At the DD-RSH-CAM level, AlCaMgPSi (P3m1) shows a calculated band gap of 0.9 eV.
At the DFT-PBEsol level, Fe2CoRh (P4/mmm) shows a phonon-limited resistivity at 300 K along the best direction of 3.85 μΩ cm, a mean spin polarisation of a current that phonons alone scatter of 93 %, a size of the mean spin polarisation of a current that phonons alone scatter of 93 % and a largest spin polarisation along any direction of a current that phonons alone scatter of 94 %.
At the Boltzmann equation in r2SCAN level, GdH$_2$O$_2$Y (Pmc2$_1$) (remark: without scattering by spins) shows a ratio of the best direction's lattice thermal conductivity to the worst's at 300 K by the Boltzmann equation in r2SCAN of 1.27, a lattice thermal conductivity in r2SCAN at 300 K in the worst direction of 13.3 W/(m K) and a mean lattice thermal conductivity at 300 K by the Boltzmann equation in r2SCAN of 15.39 W/(m K).
At the DFT-r2SCAN level, the (102) surface of Mn3Ni2Zn (P4/mmm) shows a surface energy of 1.8 J/m2.
According to DFT-r2SCAN, Co$_3$Mn (R$\bar{3}$m) has a shear modulus of 103 GPa and a Young's modulus of 258 GPa.
At the DFT-HSE06 level, K$_8$Sb$_4$Sn (Fd$\bar{3}$m) shows a calculated band gap of 0.8 eV.
According to DFT-HSE06, N$_6$ScY$_5$ (C2/m) has a calculated least direct gap of 1.56 eV, a density of 5.66 g/cm³ and an energy above competing phases of 35 meV/atom.
According to optB86b-vdW, BBa$_2$Ir (Cmcm) has an energy of formation of -0.1 eV/atom.
At the Boltzmann equation in r2SCAN+rVV10 level, CuCdAlTe3 (Cm) shows a share of the lattice thermal conductivity that is tunnelling between modes at 300 K by the Boltzmann equation in r2SCAN of 0.98 %, a ratio of the lattice thermal conductivity in r2SCAN with dispersion forces at 300 K in the best direction to that in the worst of 1.3, a lattice thermal conductivity in r2SCAN with dispersion forces at 300 K in the worst direction of 5.00 W/(m K), a mean width of the phonons, as a share of their frequency, in r2SCAN with dispersion forces at 300 K of 1.5 % and a mean lattice thermal conductivity at 300 K by the Boltzmann equation in r2SCAN of 5.54 W/(m K).
According to DFT-r2SCAN, the (111) surface of CrB-type YGe (Cmcm) has a surface energy of 1.0 J/m2.
According to DFT-r2SCAN, KSbO3 (R-3) has a calculated band gap of 3.6 eV.
At the DFT-r2SCAN level, the (102) CrTe$_2$Zn surface (I$\bar{4}$2d) shows a work function of 5.0 eV.
At the r2SCAN+rVV10 level, As$_7$Ba$_{11}$InSb$_2$ (Iba2) shows a shear modulus of 22 GPa and a Young's modulus of 53 GPa.
At the r2SCAN+rVV10 level, the (110) RhTeY surface (F$\bar{4}$3m) shows a surface energy of 1.2 J/m2.
At the DFT-r2SCAN level, Cu$_2$HfSc (Fm$\bar{3}$m) shows a bulk modulus of 118 GPa.
At the r2SCAN with the gap of HSE06, with independent particles level, AsRh$_4$Sc$_3$Te$_3$Ti (P$\bar{4}$2m) shows a film's extinction coefficient k at 365 nm of 2.45 and a film's refractive index n at 365 nm of 3.77.
According to DFT-r2SCAN, aluminum orthotantalate (AlTaO$_4$) (I4$_1$md) (temperature: 300) has a lattice thermal conductivity along c at 300 K by the Boltzmann equation in r2SCAN of 10.64 W/(m K). As measured, AlTaO4 (C2/m) has a thermal conductivity of 3.9 W/(m K) (polycrystal, 94.5% dense, 298 K, laser flash with DSC heat capacity).
According to r2SCAN+rVV10, Ca2YS3 (P-3m1) has a net moment of 0.0 μB/atom.
At the r2SCAN with the gap of HSE06, with independent particles level, Al3Ti4Ta2NbO20 (Cm) (gap: HSE06, wavelength: 193, period: 100, width: 28, height: 150) shows a film's refractive index n at 193 nm of 2.18 and a film's extinction coefficient k at 193 nm of 1.18.
According to r2SCAN, intrinsic part, bands filled at 300 K, Pd$_2$Pt (Immm) has a spin Hall conductivity in r2SCAN with the spin along its own flow of 558 ħ/e S/cm and a spin Hall conductivity in r2SCAN of 1261 ħ/e S/cm.
At the DD-r2SCANH with spin-orbit coupling level, CsInO2 (I-42d) shows a calculated band gap of 4.7 eV.
According to DFT-PBEsol, Mo$_3$N$_4$Na (R3m) has a density of 7.40 g/cm³, an energy above competing phases of -30 meV/atom and a states at Fermi level of 0.36 per eV per atom.
At the DFT-HSE06 level, AsIn$_3$Se$_6$ (P$\bar{1}$) shows a calculated least direct gap of 1.95 eV.
According to DFT-PBEsol, K$_2$O$_2$Pd (Immm) has a bulk modulus of 61 GPa.
At the a learned potential, on a structure that the potential relaxed and DFT didn't level, Hf3B3N (P-3m1) shows a volume by a learned potential, on a structure that it relaxed and DFT didn't of 11.33 Å³ per atom, a formation energy by a learned potential, on a structure that it relaxed and DFT didn't of -1.196 eV per atom and an energy above rivals by a learned potential, on a structure that it relaxed and DFT didn't of 63 meV per atom.
At the DFT-r2SCAN level, the (331) FeMnSiTi surface (F$\bar{4}$3m) shows a surface energy of 2.0 J/m2.
According to r2SCAN+U, beta-bismuth iron oxide has a density of 8.64 g/cm³. In the lab, BiFeO3 (R3c) shows a density of 8.39 g/cm³ (polycrystal, X-ray).
According to TASK, zinc dioxide (ZnO$_2$) (Pa$\bar{3}$) has a calculated excess of the least direct gap over the band gap in TASK of 0.16 eV.
At the r2SCAN+D4 level, AlSeSi (R$\bar{3}$m) shows a calculated least direct gap of 2.17 eV.
According to DFT-r2SCAN, BiO$_2$SeY (Cmcm) has a calculated least direct gap of 2.40 eV and a calculated band gap with spin-orbit coupling of 1.67 eV.
At the HSEsol level, Ba$_2$FO$_4$RbSi (I4/mcm) shows a volume of 16 Å³/atom.
At the r2SCAN+U level, CoMnO$_6$Tl$_2$ (P2$_1$/c) shows a shear modulus of 68 GPa and a Young's modulus of 181 GPa.